DFT results

* InGaAs₂ (R-3m), +1.5% biaxial strain in the (11-20) plane: CHGNet 0.3.0 (machine-learned potential) cell volume per atom 22.4 A^3/atom
* RuFe₃Cd₄ (P4/mmm): r2SCAN cell volume per atom 16.5 A^3/atom
* Zr₃Se (Cmcm): PBEsol cell volume per atom 20.1 A^3/atom
* CuSnBi (R-3m), at 1.5 GPa: HSE06 cell volume per atom 24.0 A^3/atom
* Zr₃Ru (Pm-3n): LDA cell volume per atom 18.7 A^3/atom
* CrB-type MoB, +0.5% biaxial strain in the (100) plane: PBEsol cell volume per atom 10.2 A^3/atom [expt.: unstrained MoB (I41/amd): volume = 10.23 Å³/atom (diffraction)]
* W₂Ru₅Co (Amm2): LDA cell volume per atom 13.3 A^3/atom
* Fe₃Ir (P4/mmm): TM cell volume per atom 12.4 A^3/atom
* C₂H₂BClF₃N (P-1): HSE06+D3(BJ) cell volume per atom 12.8 A^3/atom [expt.: volume = 12.98 Å³/atom (173 K, diffraction)]
* Co₅PtCu (I4mm): EAM (force field) cell volume per atom 11.7 A^3/atom
* Pd₅Ag₂S (I4mm): PBEsol cell volume per atom 15.4 A^3/atom
* BaZrF6 (Fm-3m), -0.75% biaxial strain in the (110) plane: PBEsol cell volume per atom 23.8 A^3/atom [expt.: unstrained BaZrF6 (Cmme): volume = 15.02 Å³/atom (293 K, diffraction)]